Simulation summary

compound; symmetry; system; method; remark; result; experiment
orthorhombic Hf1 N4 Ti3(201) slab; Cmmm, No. 65; -; r2SCAN; -; E_surf 1.5 J m⁻²; -
rhombohedral C18 Sc6 V13; R-3, No. 148; -; r2SCAN; -; B0 243 GPa; -
La2SiO3S2; I4/m; (001) surface; r2SCAN; -; E_surf 0.8 J m⁻²; -
tetragonal As1 Gd1 Na1 Ru3 Si2; P4/nmm, No. 129; -; r2SCAN; the magnetic order is undecided; "maximum on-site magnetic moment 7.08 Bohr magnetons; magnetisation μ0M 0.60 T; magnitude of the spin polarization at the Fermi level 10 %; min(E_non-FM) − EFM 0.0 meV per magnetic atom"; -
orthorhombic Ag4 Al3 Cd2(111) slab; Amm2, No. 38; -; r2SCAN; -; E_surf 0.7 J m⁻²; -
rhombohedral indium(III) borate; R3, No. 146; -; G0W0 with spin-orbit coupling; -; theoretical bandgap energy 4.8 eV; InBO3 (R-3c): band gap 5.4 eV (powder)
triclinic Ca2 Mg2 O12 Pb2 Te1 W1; P1, No. 1; -; r2SCAN+rVV10; -; "ρ_calc 7.18 g/cm³; E_compound − E_competing phases 16 meV per atom; cohesive energy 5.34 eV/atom"; -
hexagonal Ce4 Ni1 Sb4; P6₃/mmc, No. 194; -; r2SCAN; -; cell volume per atom 30 Å^3/atom; -
orthorhombic Bi1 Ge1 Sc1; Cmcm, No. 63; -; r2SCAN; -; formation energy -0.4 eV/atom; -
monoclinic Co1 Cs1 P2 S2 Zr3; P2₁/m, No. 11; -; r2SCAN; -; "G 46 GPa; tensile modulus 118 GPa"; -
orthorhombic As3 Be2 Sb1 Si1 Sn1; P222₁, No. 17; -; r2SCAN+rVV10; -; net magnetic moment μ 0.0 Bohr magnetons per atom; -
hexagonal Ge4 Mn7; P6₃/mmc, No. 194; -; r2SCAN; -; formation energy -0.1 eV/atom; -
monoclinic Cu2 Mg1 O4 Ti1; C2/m, No. 12; -; the study of doping limits (r2SCAN, against HSE06's band edges); -; "p-type Fermi-level pinning energy above the valence-band maximum 0.31 eV; n-type doping limit (E_CBM − EF) 0.78 eV"; -
ilmenite-type NiMnO₃; -; -; HSE06; -; theoretical bandgap energy 3.3 eV; NiMnO3 (rhombohedral, R-3): band gap 2.2 eV (nanostructure, UV-visible absorption)
orthorhombic Cd1 F3 H2 N1 Zn1(100) slab; Pmn2₁, No. 31; -; r2SCAN; -; ionization potential (IP) 6.5 eV; -
SrAg2GeS4; Ama2; -; HSE06+D3; -; formation energy -0.9 eV/atom; -